Calculated properties

GeBiTe₃ in P3̄1m
functional: PBEsol+D3
formation energy: -0.14 eV per atom

Cs₂AlHF₄ in P4/mmm
functional: PBEsol
formation energy: -2.65 eV per atom

Ag₂SiS₃ in P2₁/c
functional: PBEsol
formation energy: -0.39 eV per atom

tin titanium oxide Sn₂TiO₄ in P4₂/mbc
functional: r2SCAN+D3(BJ)
formation energy: -2.23 eV per atom

nickel indium telluride Ni₂InTe in Pbcm
functional: HSE06
remark: doubtful: it includes the strain energy of another functional's geometry
formation energy: -0.25 eV per atom

palladium thallium fluoride PdTl₂F₆ in P3̄m1
functional: PBEsol
formation energy: -1.60 eV per atom

Ir-Cu-Au-Zn compound Ir₄CuAuZn₆ in C2/m
functional: vdW-DF-C09
formation energy: -0.19 eV per atom

gold silicide Au₄Si in C222₁
functional: PET-OMAD-S (machine-learned potential)
remark: doubtful: it relaxed to a cell whose proportions differ from the given one's by over 8%
formation energy: -0.02 eV per atom

Hf-Nb-Zn compound Hf₄NbZn₅ in P4/mmm
functional: MACE-MPA-0 (machine-learned potential)
formation energy: -0.14 eV per atom

uranium tungsten nitride U₃WN₈ in Pm3̄m
functional: r2SCAN
remark: doubtful
formation energy: -1.04 eV per atom

lithium calcium bromide Li₂CaBr₄ in C2/m
functional: LDA
remark: doubtful: it includes the strain energy of another functional's geometry
formation energy: -2.00 eV per atom

scandium titanium boride Sc₂TiB₆ in P6/mmm
functional: r2SCAN-L
remark: doubtful: it includes the strain energy of another functional's geometry
formation energy: -0.92 eV per atom

tantalum tungsten carbide Ta₄WC₅ in C2/m
functional: MACE-MPA-0 (machine-learned potential)
formation energy: -0.49 eV per atom

lead tin sulfide PbSnS₂ in P2₁/c
functional: BEEF-vdW
remark: doubtful: it includes the strain energy of another functional's geometry
formation energy: -0.56 eV per atom

Mo2S2SeTe in Pm, sheet, 1 layer
functional: r2SCAN+D3(BJ)
formation energy: -0.69 eV per atom

scheelite-type potassium pertechnetate in I4₁/a
functional: r2SCAN
formation energy: -1.92 eV per atom
experiment: formation enthalpy = -1022 kJ/mol, or -1.766 eV/atom (assessed cycle from measured solution and combustion enthalpies)

GeAs₅ in C2/m
functional: PBEsol
formation energy: 0.07 eV per atom

Mg2ScSn3 in Cmmm
functional: PBEsol
formation energy: -0.36 eV per atom

Mn-Fe-Ga compound Mn₂FeGa in Fm3̄m
functional: PBEsol
formation energy: -0.01 eV per atom

TaNb2MoAs8 in Pm
functional: LDA
remark: doubtful: it includes the strain energy of another functional's geometry
formation energy: -0.49 eV per atom

Ca-Ti-Ga compound CaTi₂Ga₄ in I4/mmm
functional: r2SCAN+SOC
remark: doubtful: it includes the strain energy of another functional's geometry
formation energy: -0.49 eV per atom

potassium lithium titanium sulfide K₂Li₂TiS₄ in P1
functional: mBEEF
remark: doubtful: it includes the strain energy of another functional's geometry
formation energy: -1.46 eV per atom

K₂HgSeTe in P2₁/m
functional: r2SCAN-L
remark: doubtful: it includes the strain energy of another functional's geometry
formation energy: -0.87 eV per atom

hafnium cobalt phosphide HfCo₂P₂ in P3̄m1
functional: PET-OMat-S (machine-learned potential)
formation energy: -0.90 eV per atom

BeZnSiGeAs4 in C2
functional: r2SCAN
formation energy: -0.25 eV per atom

ZnSe in R3m
functional: PET-OMat-S+D3(BJ) (machine-learned potential)
formation energy: -0.65 eV per atom
experiment: ZnSe (F-43m): formation enthalpy = -163 kJ/mol (298 K)

Fe-Pt-Ni compound FePtNi₆ in P6̄m2
functional: r2SCAN
remark: doubtful: it includes the strain energy of another functional's geometry
formation energy: -0.06 eV per atom

zirconium cobalt germanide Zr₂CoGe in P2₁/m
functional: SOGGA
remark: doubtful: it includes the strain energy of another functional's geometry
formation energy: -0.67 eV per atom

β-MoGe2 in I4/mmm
functional: SCAN+rVV10
remark: doubtful: it includes the strain energy of another functional's geometry
formation energy: -0.23 eV per atom

ordered Cu₂Zn₀.₅Hg₀.₅SnSe₃Te in Cm
functional: PBEsol
formation energy: -0.25 eV per atom

Ca-Ag-In compound Ca₂AgIn in Pmma
functional: SevenNet-0 (machine-learned potential)
formation energy: -0.42 eV per atom

Pt-Pd-Ag compound PtPd₃Ag₂ in P2₁/m
functional: PET-OMat-S (machine-learned potential)
formation energy: -0.04 eV per atom